First-principles data

We ran DFT-r2SCAN on MgGe2F6 (space group #14) and found that its total magnetic moment per atom is 0.00 μB per atom.
We ran DFT-HSE06 on Li2SrGeO4 (space group #121) and found that its theoretical smallest direct gap is 6.14 eV, its theoretical density is 4.21 g/cm^3 and its E_hull (compound itself excluded from the hull) is 8 meV atom⁻¹.
When KHAs2O6 (space group #5) is calculated with DFT-HSE06, the theoretical band gap E_g is 4.73 eV.
We ran DFT-r2SCAN on GdMg2 (space group Fd-3m) and found that its volume is 26.6 Å³/atom. As measured, it has a volume of 26.27 Å³/atom (diffraction).